Computed values

monoclinic ordered MoPtS0.5Se2Te1.5 in Pm was studied in r2SCAN (remark: doubtful: it includes the strain energy of another functional's geometry), where its energy of formation equals -0.27 eV per atom.

KAgNa2Ti2O6 in C2 was studied in PBEsol, where its energy of formation equals -2.22 eV per atom.

trigonal C3GeSiSn3 in P3m1 was studied in PBEsol, where its energy of formation equals 0.43 eV per atom.

monoclinic ordered Zn0.125Cd0.875S0.5Se0.375Te0.125 in Pm was studied in PBE, where its energy of formation equals -0.62 eV per atom.

Within PET-OMAD-S (machine-learned potential), MoPt2-type Pt2V is found to have an energy of formation of -0.57 eV per atom. In the lab, it shows a formation enthalpy of -111.6 kJ/mol (direct synthesis calorimetry at 1473 K).

Within PBE+D3(BJ), BiSbTe3 in R3m is found to have an energy of formation of -0.18 eV per atom.

Within r2SCAN+rVV10, rhombohedral PdPt3Sr2 in R-3m (remark: doubtful: it includes the strain energy of another functional's geometry) is found to have an energy of formation of -0.87 eV per atom.

Within r2SCAN, rhombohedral ordered Zr0.5Ti0.5N in R-3m is found to have an energy of formation of -1.93 eV per atom.

trigonal ordered CuIn0.5Al0.5O2 in P-3m1 was studied in PBE+D3(BJ) (remark: doubtful: it includes the strain energy of another functional's geometry), where its energy of formation equals -1.47 eV per atom.

tetragonal KNa2S4Sb in I-42m was studied in PBEsol, where its energy of formation equals -0.82 eV per atom.

Within PET-OMat-S (machine-learned potential), hexagonal Ga2La3Mg3Tl in P-6 is found to have an energy of formation of -0.44 eV per atom.

Within MACE-MPA-0 (machine-learned potential), B2 YRh in Pm-3m is found to have an energy of formation of -0.85 eV per atom. As measured, it has a formation enthalpy of -152 kJ/mol (298 K, high temperature calorimetry).

Within PBEsol, hexagonal ordered TiSi0.5Ge0.5 in P-6m2 is found to have an energy of formation of -0.44 eV per atom.

Within PBEsol, Sn4SiGeN8 in Pm (remark: doubtful: it includes the strain energy of another functional's geometry) is found to have an energy of formation of 0.07 eV per atom.

Within PBEsol, monoclinic ordered In0.6Al0.4As0.8Sb0.2 in Cm is found to have an energy of formation of -0.23 eV per atom.

monoclinic NbSSe7W3 in Pm was studied in r2SCAN+D3(BJ), where its energy of formation equals -0.62 eV per atom.

Within MACE-MPA-0 (machine-learned potential), Tl2Ga2STe3 in Cmcm is found to have an energy of formation of -0.44 eV per atom.

Within LDA, monoclinic AsBrNb in Cm (remark: doubtful: it includes the strain energy of another functional's geometry) is found to have an energy of formation of -0.55 eV per atom.

YSc4Al2InN8 in Pm was studied in PBEsol, where its energy of formation equals -1.48 eV per atom.

C54-Si2Ti was studied in PET-OMat-S (machine-learned potential), where its energy of formation equals -0.55 eV per atom. As measured, it has a formation enthalpy of -42.9 kcal/mol (298 K).

Within LDA, trigonal ordered PtS0.5Se0.75Te0.75 in P3m1 (remark: doubtful: it includes the strain energy of another functional's geometry) is found to have an energy of formation of -0.35 eV per atom.

orthorhombic ordered CdS0.8Se0.2 in Imm2 was studied in r2SCAN, where its energy of formation equals -0.78 eV per atom.

chalcopyrite CuSe2Tl was studied in PBEsol, where its energy of formation equals -0.22 eV per atom. As measured, it has a formation enthalpy of -97.91 kJ/mol (298 K, EMF with Cu4RbCl3I2 solid electrolyte).

monoclinic HfSSe in C2/m was studied in LDA (remark: doubtful: it includes the strain energy of another functional's geometry), where its energy of formation equals -1.51 eV per atom.

Within LDA, double perovskite Ba2ScTaO6 in Fm-3m is found to have an energy of formation of -3.74 eV per atom.

Within PET-OMAD-S (machine-learned potential), rhombohedral ordered Ga0.4Al0.6As0.8Sb0.2 in R3m is found to have an energy of formation of -0.30 eV per atom.

Within r2SCAN, orthorhombic B4Nb2ScV in Amm2 is found to have an energy of formation of -0.70 eV per atom.

Pt5SSe7Te2 in Cm was studied in PBE+D3(BJ), where its energy of formation equals -0.38 eV per atom.

Within PBE, triclinic GeInO7SiY in P1 is found to have an energy of formation of -2.43 eV per atom.

Within PBE, trigonal C2PtRb2 in P-3m1 is found to have an energy of formation of -0.12 eV per atom.

Within PBE, orthorhombic Ba3O9SnZr2 in Cmmm is found to have an energy of formation of -2.93 eV per atom.

Within MACE-MPA-0 (machine-learned potential), orthorhombic Cd2PbSe2Sn5Te6 in Fmmm is found to have an energy of formation of -0.35 eV per atom.